Computed values

Formula; Symmetry; Case; Theory; Remark; Electron affinity χ [eV]; measured
ordered LiTa0.5Nb0.5O3; #148; (11-20)-oriented surface, film 10.3 angstroms in thickness; DFT (PBE); -; 3.81; -
o-hafnium dioxide; #29; (100)-oriented surface, film 7.8 angstroms in thickness; HSE06@PBE; -; 2.63; HfO2 (phase not stated): electron affinity = 2.7 eV
yttrium(III) chloride; #12; sheet, 1L; HSE06@PBE; -; 2.72; -
Janus PtSSe; #156; sheet, 2-layer-thick film; PBE+D3(BJ); doubtful; 5.32; -
α-lead difluoride; -; (010)-oriented surface, film 7.7 angstroms in thickness; r2SCAN meta-GGA; -; 1.97; -
MgMnZn2Cl8; -; sheet; DFT (PBEsol); -; 4.14; -
AlGaInBSb4; #8; (010)-oriented surface, film 6.4 angstroms in thickness; r2SCAN meta-GGA; -; 4.85; -
P-gold monobromide; -; sheet, 2-layer-thick film; PBE+D3; -; 3.16; -
GeBi2S2Te2; -; point defect Se(S) (6-fold site) in a sheet, site fraction 1/8; DFT-LDA; doubtful; 5.43; -
theta-Al2O3; C2/m; (110) surface, 8.6 Å film; PBE+D3(BJ); -; 3.21; Al2O3 (phase not stated): electron affinity = 1.92 eV
SnHfSr2O6; #87; (100)-oriented surface, film 5.7 angstroms in thickness; DFT (PBE); -; 2.43; -
PbNa6O5; #107; (100)-oriented surface, film 11.7 angstroms in thickness; r2SCAN meta-GGA; -; 3.46; -
SnZnAsP; #9; (010)-oriented surface, film 8.1 angstroms in thickness; r2SCAN meta-GGA; -; 4.42; -
BiSbS3; #8; sheet, 2-layer-thick film; HSE06 hybrid DFT; doubtful; 4.84; -
molybdic oxide; -; sheet; HSE06@PBE; -; 6.35; -
B3AlP2As2; Cm; (010) surface, 3.4 Å film; DFT (PBEsol); -; 4.19; -
ZnBe3S2Te2; #160; (11-20)-oriented surface, film 9.6 angstroms in thickness; HSE06 hybrid DFT; -; 3.29; -
ordered In0.5Ga0.5Se; #160; sheet, 2-layer-thick film; DFT-LDA; doubtful; 5.05; -
Na2HCl; -; (11-20) film, thickness ≈ 7 Å, indexed as {110} in the underlying cubic cell; HSEsol; -; 1.30; -
Al2NP; #156; (11-20)-oriented surface, film 5.2 angstroms in thickness; HSE06 hybrid DFT; -; 3.50; -
alpha-germanium monoselenide; -; sheet, 1L; r2SCAN+rVV10; -; 3.34; GeSe (Pnma): electron affinity = 4.27 eV (ionisation energy less the band gap)
indium(II) selenide; #160; sheet, 3-layer-thick film; PBE0@PBE; -; 4.17; InSe (layered, R3m): electron affinity = 4.45 eV (few layers)
rock-salt aluminium nitride; -; (110)-oriented surface, film 5.7 angstroms in thickness; SCAN; -; 3.68; AlN (phase not stated): electron affinity = 1.9 eV (clean surface, approximate)
zhangpeishanite (BaFCl); -; (100)-oriented surface, film 11.1 angstroms in thickness; HSE06@PBE; -; 0.98; -
ordered InSe0.5S0.5; #31; (100)-oriented surface, film 8.2 angstroms in thickness; DFT (PBEsol); -; 4.46; -
β-AlGaO3; #12; (001)-oriented surface, film 11.2 angstroms in thickness; DFT (PBE); -; 5.62; -
GaScO3; #12; (001)-oriented surface, film 5.9 angstroms in thickness; DFT (PBE); -; 3.96; -
palladium(II) selenite; #11; sheet, 1L; DFT-LDA; -; 4.44; -
ordered GeS0.5Te0.5; #8; (010)-oriented surface, film 10.0 angstroms in thickness; HSE06 hybrid DFT; -; 4.03; -
Sn4S5Se3; Pm; sheet, 1 layer; DFT-LDA; doubtful; 5.53; -
chalcopyrite AgInSe2; I-42d; (110) surface, 10.7 Å film; DFT (PBEsol); -; 4.69; -
TlGaSe2; I4/mcm; (100) surface, 15.6 Å film; HSE06@PBE; -; 4.82; -